Computed values

DFT (PBE) gives GeSi₅N₈ in Pm (-1.5% isotropic strain within the (001) plane) a hole effective mass m_h* harmonically averaged over directions of 1.191 mₑ and a direction-averaged in-plane stress σ_ip (positive for tension) of -6.738 GPa.
DFT (r2SCAN) gives Ge₃Si in C2/m (+1.6% isotropic strain within the (100) plane) a V/N of 22.7 Å^3/atom.
DFT (PBEsol) gives potassium tetrachloroferrate(III) in P2₁/c (FM) a largest local magnetic moment (spin contribution) of 3.725 Bohr magnetons.
LAK gives BaMg₂Pb in P4/mmm a V/N of 34.1 Å^3/atom.
PBE+D3(BJ) predicts that Mo₄S₅Se₃ in Cm (-3.6% equibiaxial strain in (100), other strain components zero) (remark: doubtful) has a conduction-band effective mass of 0.43 mₑ.
DFT (PBE) gives AlCu in R-3m (+1.5% uniaxial strain along [0001]) a mean transverse strain ε_trans of -0.357 %.
In experiments on unstrained Cs2TiF6 (P-3m1), the volume is 18.59 Å³/atom (295 K, diffraction). DFT (PBEsol) predicts that cesium hexafluorotitanate in P-3m1 (uniaxially strained by -1.2% along [1-100]) has a V/N of 18.1 Å^3/atom.
In experiments on MgO (periclase, Fm-3m), the density is 3.56 g/cm³ (synthetic). DFT (PBE) predicts that sodalite-type magnesium oxide has a lattice parameter a of 5.627 Å, a density of 2.254 g/cm3, an average distance from each atom to its closest neighbor of 1.989 Å, a minimum first-shell coordination distance d_min of O of 1.989 Å and a longest O bond length in the first coordination shell of 1.989 Å.
DFT (PBEsol) gives Y2SiGeO7 in Cm (-1% uniaxial strain along [010]) a strain energy per atom of 0.421 meV/atom and a σ_uniaxial (tensile > 0) of -0.866 GPa.
r2SCAN+rVV10 gives ZnSn₅O₆ in Cm (pressure: 10 GPa) a computed energy gap of 0.00 eV.
DFT (PBE) predicts that Co₅Cu in P-3m1 (+1.6% isotropic strain within the (0001) plane) (remark: doubtful) has a strain energy per atom of 7.198 meV/atom.
rev-vdW-DF2 gives Hf₄AgZnAl₆ in C2/m a D(E) averaged from about 0.4 eV below to about 0.4 eV above E_F of 0.543 states/eV per atom.
MACE-MPA-0 (machine-learned potential) predicts that Ge₂Sb₂Se₂Te₃ in Cm (-1.2% isotropic strain within the (001) plane) has a V/N of 29.9 Å^3/atom.
As measured, TiSi (Pnma) has a density of 4.24 g/cm³ (orthorhombic) and a = 6.55, b = 3.64, c = 4.99 Å (published cell of synthetic TiSi, on the paper's own axes). DFT (PBEsol) predicts that FeB-type TiSi in Pnma has a density of 4.180 g/cm3, an average distance from each atom to its closest neighbor of 2.554 Å, a lattice parameter a of 5.887 Å, a cell length b of 2.765 Å, a c-axis lattice parameter of 7.415 Å and a ⟨d_NN⟩ (Ti site, 10-fold coordination) of 2.745 Å.
DFT (LDA) gives Cd₂LaTaN₄ in I-4m2 (pressure: 12 GPa) a computed energy gap of 0.00 eV.
DFT (r2SCAN) gives Hf₂ZrMoO₈ in P2 (remark: doubtful: it includes the strain energy of another functional's geometry) an E_f of -3.32 eV/atom.
SCAN gives GeSiP₂ in Cm a D(E) averaged from about 0.2 eV below to about 0.2 eV above E_F of 0.183 states/eV per atom and an average Fermi velocity of 13.52 10⁵ m/s.
PW91 gives an isolated sheet of Zr₃Cl₄F₂ a computed energy gap of 1.20 eV.
Experimentally, Ba0.5Sr0.5TiO3 (alloy, Pm-3m) has an optical gap of 3.2 eV (film, spin-coated at 8000 rpm on Si, annealed at 850 C, Tauc plot from reflectance). DFT (r2SCAN) predicts that BST50 in Fm-3m has a computed energy gap of 2.21 eV.
In the lab, unstrained InN (P63mc) shows a volume of 15.39 Å³/atom (diffraction). DFT (r2SCAN) predicts that rock salt indium nitride (uniaxially strained by +1.5% along [001]) has a V/N of 12.7 Å^3/atom.
BLYP predicts that Ni4AuCuSn2 in R-3m has an E_f of 0.06 eV/atom.
HSE06@PBE gives Zn₂HfGeO₆ in R3 a computed energy gap of 4.63 eV.
DFT (PBEsol) predicts that TiTa in Cmmm (+2% isotropic strain within the (001) plane) has a lattice parameter a of 3.293 Å, a cell length b of 4.683 Å, a c-axis lattice parameter of 4.472 Å, a density of 11.02 g/cm3, an average distance from each atom to its closest neighbor of 2.777 Å and a minimum first-shell coordination distance d_min of Ti of 2.777 Å.
PET-OMAD-S (machine-learned potential) predicts that an isolated sheet of SnSSe (remark: without LO-TO splitting) has a top zone-centre optical mode of 321 1/cm.
As measured, C (Fd-3m) at ambient pressure has a volume of 5.67 Å³/atom (323 K, diffraction). Tersoff (force field) predicts that diamond (carbon) (pressure: 3 GPa) has a V/N of 5.6 Å^3/atom.
DFT (r2SCAN) gives Ba₄HfV₃O₁₂ in Cmmm a largest local magnetic moment (spin contribution) of 1.380 Bohr magnetons.
optB88-vdW gives NbZrTi₂Si₈ in Amm2 a D(E) averaged from about 0.4 eV below to about 0.4 eV above E_F of 0.348 states/eV per atom.
MACE-MPA-0 (machine-learned potential) gives In3PAs2 in I-4m2 a lowest zone-center optical phonon frequency (negative if imaginary) of 56.17 1/cm.
Experiment gives unstrained BeTe (F-43m) a band gap of 2.8 eV (indirect). DFT (LDA) predicts that wurtzite beryllium telluride (uniaxially strained by +0.75% along [11-20]) has a computed energy gap of 1.93 eV.
As measured, GeO2 (rutile, P42/mnm) at ambient pressure has a band gap of 4.68 eV (10 K, optical absorption). GW (G0W0@PBE) gives rutile germanium dioxide in P4₂/mnm (pressure: 6 GPa) a computed energy gap of 4.04 eV.
rigid-ion Morse (force field) predicts that SnSiO₄ in P-3m1 has a Voigt–Reuss–Hill shear modulus of 26.78 GPa, a Hill-averaged Young's modulus of 73.23 GPa, an elastic stiffness constant C11 of 120.9 GPa, an elastic stiffness constant C12 of 64.17 GPa, an elastic stiffness constant C13 of 70.33 GPa and an elastic stiffness constant C33 of 201.4 GPa.
RPBE gives a sheet of NbSTe a D(E) averaged from about 0.2 eV below to about 0.2 eV above E_F of 1.158 states/eV per atom.